Calculated properties

DFT-r2SCAN predicts that V4W (R-3m) (remark: metallic, and in good metals electrons carry most of the heat) has a carrier thermal conductivity at room temperature according to the Wiedemann–Franz law of 33 W/m·K, a Pugh's ratio B/G of 3.22, a longitudinal wave speed c<sub>L</sub> of 5.31 km/s, a shear-wave speed c<sub>s</sub> of 2.49 km/s, an average acoustic velocity of 2.80 km/s, a Debye temperature θ<sub>D</sub> of 348 K and a minimum phonon thermal conductivity of 0.99 W/m·K.
DFT-r2SCAN predicts that Sc<sub>4</sub>PS<sub>4</sub> (I4/m, No. 87) (remark: metallic, and in good metals electrons carry most of the heat) has a carrier thermal conductivity at room temperature according to the Wiedemann–Franz law of 22 W/m·K, a Pugh's ratio B/G of 1.45, a longitudinal wave speed c<sub>L</sub> of 6.98 km/s, a shear-wave speed c<sub>s</sub> of 4.18 km/s, an average acoustic velocity of 4.63 km/s, a Debye temperature θ<sub>D</sub> of 509 K and a minimum phonon thermal conductivity of 1.2 W/m·K.
r2SCAN+rVV10 gives YGaI (P-3m1, No. 164) (remark: metallic, and in good metals electrons carry most of the heat) an electronic contribution to the thermal conductivity (WF law, PBEsol with SOC, 300 K) of 10 W/m·K, a Pugh's ratio B/G of 1.53, a longitudinal wave speed c<sub>L</sub> of 3.40 km/s, a shear-wave speed c<sub>s</sub> of 2.01 km/s, an average acoustic velocity of 2.23 km/s, a Debye temperature θ<sub>D</sub> of 217 K and a minimum phonon thermal conductivity of 0.44 W/m·K.
DFT-r2SCAN gives La<sub>2</sub>IrPd (Amm2, No. 38) (remark: metallic, and in good metals electrons carry most of the heat) a carrier thermal conductivity at room temperature according to the Wiedemann–Franz law of 31 W/m·K, a Pugh's ratio B/G of 3.91, a longitudinal wave speed c<sub>L</sub> of 3.40 km/s, a shear-wave speed c<sub>s</sub> of 1.49 km/s, an average acoustic velocity of 1.68 km/s, a Debye temperature θ<sub>D</sub> of 172 K and a minimum phonon thermal conductivity of 0.42 W/m·K.
DFT-r2SCAN predicts that Hf<sub>2</sub>Ti<sub>3</sub>Rh (R-3m, No. 166) (remark: metallic, and in good metals electrons carry most of the heat) has a PBEsol Wiedemann-Franz electronic thermal conductivity κ<sub>el</sub> at room temperature of 10 W/m·K, a Pugh's ratio B/G of 2.63, a longitudinal wave speed c<sub>L</sub> of 4.71 km/s, a shear-wave speed c<sub>s</sub> of 2.37 km/s, an average acoustic velocity of 2.65 km/s, a Debye temperature θ<sub>D</sub> of 302 K and a minimum phonon thermal conductivity of 0.77 W/m·K.
DFT-r2SCAN predicts that Ti<sub>3</sub>TaSn<sub>2</sub> (P-3m1, No. 164) (remark: metallic, and in good metals electrons carry most of the heat) has a carrier thermal conductivity at room temperature according to the Wiedemann–Franz law of 9.8 W/m·K, a Pugh's ratio B/G of 2.24, a longitudinal wave speed c<sub>L</sub> of 4.88 km/s, a shear-wave speed c<sub>s</sub> of 2.58 km/s, an average acoustic velocity of 2.88 km/s, a Debye temperature θ<sub>D</sub> of 326 K and a minimum phonon thermal conductivity of 0.81 W/m·K.
DFT-r2SCAN predicts that TiCoPtZn (F-43m, No. 216) (remark: metallic, and in good metals electrons carry most of the heat) has a PBEsol Wiedemann-Franz electronic thermal conductivity κ<sub>el</sub> at room temperature of 19 W/m·K, a Pugh's ratio B/G of 2.49, a longitudinal wave speed c<sub>L</sub> of 5.05 km/s, a shear-wave speed c<sub>s</sub> of 2.58 km/s, an average acoustic velocity of 2.89 km/s, a Debye temperature θ<sub>D</sub> of 359 K and a minimum phonon thermal conductivity of 0.99 W/m·K.
DFT-r2SCAN predicts that Hf<sub>2</sub>AlB<sub>6</sub> (P6/mmm, No. 191) (remark: metallic, and in good metals electrons carry most of the heat) has a carrier thermal conductivity at room temperature according to the Wiedemann–Franz law of 85 W/m·K, a Pugh's ratio B/G of 1.19, a longitudinal wave speed c<sub>L</sub> of 7.58 km/s, a shear-wave speed c<sub>s</sub> of 4.77 km/s, an average acoustic velocity of 5.25 km/s, a Debye temperature θ<sub>D</sub> of 740 K and a minimum phonon thermal conductivity of 2.1 W/m·K.
DFT-r2SCAN gives LaY2Ni4Al2 (C2/m) (remark: metallic, and in good metals electrons carry most of the heat) a carrier thermal conductivity at room temperature according to the Wiedemann–Franz law of 15 W/m·K, a Pugh's ratio B/G of 2.88, a longitudinal wave speed c<sub>L</sub> of 4.82 km/s, a shear-wave speed c<sub>s</sub> of 2.35 km/s, an average acoustic velocity of 2.64 km/s, a Debye temperature θ<sub>D</sub> of 297 K and a minimum phonon thermal conductivity of 0.75 W/m·K.
DFT-r2SCAN gives MgRh4Zn2Si (P4/mmm) (remark: metallic, and in good metals electrons carry most of the heat) a carrier thermal conductivity at room temperature according to the Wiedemann–Franz law of 160 W/m·K, a Pugh's ratio B/G of 1.99, a longitudinal wave speed c<sub>L</sub> of 5.84 km/s, a shear-wave speed c<sub>s</sub> of 3.20 km/s, an average acoustic velocity of 3.57 km/s, a Debye temperature θ<sub>D</sub> of 449 K and a minimum phonon thermal conductivity of 1.2 W/m·K.
DFT-r2SCAN gives YNi<sub>2</sub>Ga (P6<sub>3</sub>/mmc, No. 194) (remark: metallic, and in good metals electrons carry most of the heat) a carrier thermal conductivity at room temperature according to the Wiedemann–Franz law of 49 W/m·K, a Pugh's ratio B/G of 2.21, a longitudinal wave speed c<sub>L</sub> of 4.81 km/s, a shear-wave speed c<sub>s</sub> of 2.56 km/s, an average acoustic velocity of 2.86 km/s, a Debye temperature θ<sub>D</sub> of 336 K and a minimum phonon thermal conductivity of 0.86 W/m·K.
DFT-r2SCAN predicts that B1 yttrium monosulfide (remark: metallic, and in good metals electrons carry most of the heat) has a carrier thermal conductivity at room temperature according to the Wiedemann–Franz law of 30 W/m·K, a Pugh's ratio B/G of 2.08, a longitudinal wave speed c<sub>L</sub> of 5.88 km/s, a shear-wave speed c<sub>s</sub> of 3.18 km/s, an average acoustic velocity of 3.55 km/s, a Debye temperature θ<sub>D</sub> of 383 K and a minimum phonon thermal conductivity of 0.89 W/m·K. Experimentally, it has a longitudinal speed of sound of 5.79 km/s (from the elastic constants, on a single crystal), a transverse speed of sound of 3.181 km/s (single crystal, isotropic average of ultrasonic single-crystal elastic constants), a mean speed of sound of 3.546 km/s (single crystal, isotropic average of ultrasonic single-crystal elastic constants) and a Debye temperature of 358 K (single crystal, calorimetric, low-temperature specific heat).
DFT-r2SCAN gives YNiGa (Pnma, No. 62) (remark: metallic, and in good metals electrons carry most of the heat) a carrier thermal conductivity at room temperature according to the Wiedemann–Franz law of 15 W/m·K, a Pugh's ratio B/G of 3.23, a longitudinal wave speed c<sub>L</sub> of 4.54 km/s, a shear-wave speed c<sub>s</sub> of 2.13 km/s, an average acoustic velocity of 2.39 km/s, a Debye temperature θ<sub>D</sub> of 273 K and a minimum phonon thermal conductivity of 0.72 W/m·K.
DFT-r2SCAN gives Hf<sub>2</sub>Ru<sub>6</sub>C (Fm-3m, No. 225) (remark: metallic, and in good metals electrons carry most of the heat) a carrier thermal conductivity at room temperature according to the Wiedemann–Franz law of 38 W/m·K, a Pugh's ratio B/G of 2.17, a longitudinal wave speed c<sub>L</sub> of 5.82 km/s, a shear-wave speed c<sub>s</sub> of 3.11 km/s, an average acoustic velocity of 3.48 km/s, a Debye temperature θ<sub>D</sub> of 429 K and a minimum phonon thermal conductivity of 1.2 W/m·K.
DFT-r2SCAN gives HfCoAl<sub>2</sub> (Cmcm, No. 63) (remark: metallic, and in good metals electrons carry most of the heat) a carrier thermal conductivity at room temperature according to the Wiedemann–Franz law of 27 W/m·K, a Pugh's ratio B/G of 1.78, a longitudinal wave speed c<sub>L</sub> of 5.72 km/s, a shear-wave speed c<sub>s</sub> of 3.24 km/s, an average acoustic velocity of 3.60 km/s, a Debye temperature θ<sub>D</sub> of 433 K and a minimum phonon thermal conductivity of 1.1 W/m·K.
DFT-r2SCAN gives TaPt (Pmma) (remark: metallic, and in good metals electrons carry most of the heat) a carrier thermal conductivity at room temperature according to the Wiedemann–Franz law of 33 W/m·K, a Pugh's ratio B/G of 2.32, a longitudinal wave speed c<sub>L</sub> of 4.64 km/s, a shear-wave speed c<sub>s</sub> of 2.43 km/s, an average acoustic velocity of 2.71 km/s, a Debye temperature θ<sub>D</sub> of 319 K and a minimum phonon thermal conductivity of 0.82 W/m·K.